Q: What does SevenNet-l3i5 (machine-learned potential) give for a V_Zn (q = 0) center (site 2 of 2) in Zn2SiGeP4 (space group I-4, #82) (pure-element reservoirs, 40-atom supercell)?
A: The defect formation energy is 1.73 eV.

Task: estimate the BEEF-vdW result for a neutral Rh-on-Au antisite in Nb6RhAu (space group Pm-3) (32-atom cell, from the pure elements) (remark: doubtful: it includes the strain energy of another functional's geometry).
Answer: defect formation energy -0.85 eV

Q: What does HSE06 give for a (010) thin film of TiRu3Al2 intermetallic (film thickness ~13 Å, {110}-oriented with respect to the parent cubic axes, Ag in place of the outermost Al)?
A: The calculated band gap is 0.00 eV.

Q: What does MACE-MPA-0+D3(BJ) (machine-learned potential) give for LaHBr2 (space group P63/mmc)?
A: The mean atomic volume is 26.2 Å3/atom.

Task: estimate the r²SCAN+rVV10 result for an orthorhombic perovskite ScVO3(001) slab (10.0 Å thick layer).
Answer: net magnetic moment μ 0.40 μB per atom

Q: What does r2SCAN give for NbRh5 intermetallic (space group Cmmm, #65)?
A: The mean atomic volume is 14.3 Å3/atom.

Task: estimate the HSE06 result for the (010) surface of KLiCu2Cl4 (space group I222) (11.0 Å film).
Answer: calculated lowest direct bandgap 4.103 eV

Task: estimate the BEEF-vdW result for a (111) film of Fr2WBr6 (about 12 Å thick (on the ordered crystal's own axes)).
Answer: vacuum work function 4.08 eV

Task: estimate the BLYP result for a B_Ge center in Be2Ge2PAs3 (space group C2, #5) (1 in every 8 substituted) (remark: doubtful: it includes the strain energy of another functional's geometry).
Answer: substitutional energy 0.99 eV

Task: estimate the WC result for the (11-20) surface of InGaNAs (space group P3m1) (3.8 Å film) (remark: doubtful: it includes the strain energy of another functional's geometry).
Answer: surface energy σ 0.60 J/m2

Q: What does r²SCAN+rVV10 give for a Fe_Pt center (10-fold site) in ZrPt7Ge2 (zirconium platinum germanide) (space group Fmmm, #69) (1 in every 21 substituted)?
A: The DOS near EF (about ±0.4 eV) is 0.302 states/eV per atom, the near-EF spin polarization is -7.99 %, the net spin magnetic moment per cell is 2.393 Bohr magnetons and the maximum site-projected spin moment is 2.839 Bohr magnetons.

Task: estimate the N12-SX result for Ti substituting for Cu in CuCNS (space group P63mc) (1 in 8).
Answer: calculated largest spacing between adjacent energy levels near the Fermi level 0.980 eV, calculated occupied-unoccupied gap 0.928 eV, net spin magnetic moment per cell 3 Bohr magnetons and maximum site-projected spin moment 1.669 Bohr magnetons
In experiments on undoped CuCNS (P63mc), the band gap is 3.6 eV.

Task: estimate the r2SCAN result for a V_Cu (q = 0) center (9-fold site) in MgLaCu intermetallic (space group P-62m, #189) (pure-element reservoirs, 27-atom supercell).
Answer: defect formation energy 0.71 eV

Task: estimate the r2SCAN result for a Ba_Sr center in Sr3ScRhO6 (strontium scandium rhodium oxide) (space group R-3c, #167) (1 in every 12 substituted).
Answer: cell parameter a 9.729 Å, unit cell dimension c 11.06 Å, average bond length at the dopant site (8 nearest neighbors) 2.705 Å and volume change per atom 1.194 %

Task: estimate the HISS result for a (010)-oriented surface of TaCo intermetallic (space group Cmcm, #63) (12.4 Å thick layer).
Answer: DOS near EF (about ±0.2 eV) 0.473 states/eV per atom

Q: What does r2SCAN give for a P_Ga (q = 0) center (site 1 of 4) in In3Ga4P7 (indium gallium phosphide) (space group R3m, #160) (pure-element reservoirs, 42-atom supercell)?
A: The defect formation energy is 2.98 eV.

Q: What does SevenNet-l3i5 (machine-learned potential) give for CaLaYAg (space group P4mm)?
A: The mean atomic volume is 31.3 Å3/atom.

Q: What does r²SCAN+rVV10 give for a V_As (q = 0) center in Al6P4AsSb (space group Pm, #6) (48-atom supercell)?
A: The net spin magnetic moment per cell is 1 Bohr magnetons and the maximum site-projected spin moment is 0.192 Bohr magnetons.

Task: estimate the PBEsol result for InGa4P4As (space group R3m, #160).
Answer: direction-averaged hole mass mh (harmonic mean) 0.178 m₀, GH 45.15 GPa, E_VRH 113.2 GPa, second-order elastic constant C11 143.2 GPa and second-order elastic constant C12 45.71 GPa

Task: estimate the BEEF-vdW result for Ir substituting for Co in CoSi (space group P21/c) (1 in 16).
Answer: DOS near EF (about ±0.4 eV) 0.247 states/eV per atom

Task: estimate the r2SCAN result for a (001)-oriented surface of SrPt4Ga2 intermetallic (space group P4_2/mnm, #136) (6.0 Å thick layer).
Answer: surface energy σ 1.51 J/m2

Q: What does HSE06 give for the (010) surface of Zr2PtGe (space group P21/m) (5.9 Å film) (remark: doubtful: it includes the strain energy of another functional's geometry)?
A: The surface energy σ is 1.91 J/m2.

Q: What does r²SCAN+D3(BJ)-ATM give for an O_N center (next to 2 Hf and 4 Zr) in Hf2Zr2N3 (hafnium zirconium nitride) (space group P-1, #2) (1 in every 12 substituted)?
A: The DOS near EF (about ±0.4 eV) is 0.367 states/eV per atom.

Q: What does r²SCAN+SOC give for Ta5Mo (space group P4/mmm)?
A: The calculated band gap is 0.00 eV.

Q: What does HSE06 give for a (110)-oriented surface of Ti4NiZn intermetallic (space group P4/mmm, #123) (8.4 Å thick layer) (remark: doubtful)?
A: The vacuum work function is 4.03 eV.

Task: estimate the r²SCAN+SOC result for a L21 TiPd2Al(110) slab (10.9 Å thick layer) (remark: doubtful: it includes the strain energy of another functional's geometry).
Answer: surface energy σ 1.59 J/m2

Q: What does vdW-DF-cx give for a (101) film of Sc3PdGa2 (about 9 Å thick ({310} on the underlying cubic axes), with Al for the outermost Ga)?
A: The vacuum work function is 2.96 eV.

Q: What does r²SCAN+SOC give for MgTiOs2 intermetallic (space group Cmmm, #65)?
A: The mean atomic volume is 14.8 Å3/atom.

Task: estimate the LDA result for a substitutional zinc impurity at the boron site (site 4 of 4) in B3Si (space group C2/m, monoclinic) (1 out of 48) (remark: doubtful: the moment doesn't fit the electron count, so bands are partly filled on this k-mesh).
Answer: net spin magnetic moment per cell 0.535 Bohr magnetons and maximum site-projected spin moment 0.158 Bohr magnetons

Task: estimate the PBEsol result for a Pt_Rh center in TaRh2Zn intermetallic (space group I4/mmm, #139) (1 in every 16 substituted).
Answer: DOS near EF (about ±0.4 eV) 0.340 states/eV per atom

Task: estimate the HISS result for Al substituting for Sn in Zr5Sn3 (space group P63/mcm) (1 in 12).
Answer: DOS near EF (about ±0.4 eV) 0.420 states/eV per atom

Task: estimate the MACE-MPA-0 (machine-learned potential) result for SrTaNiAs2 (strontium tantalum nickel arsenide) (space group F222, #22).
Answer: GH 23.74 GPa, E_VRH 64.10 GPa, second-order elastic constant C11 112.8 GPa, second-order elastic constant C12 58.14 GPa, second-order elastic constant C13 48.17 GPa and second-order elastic constant C33 108.4 GPa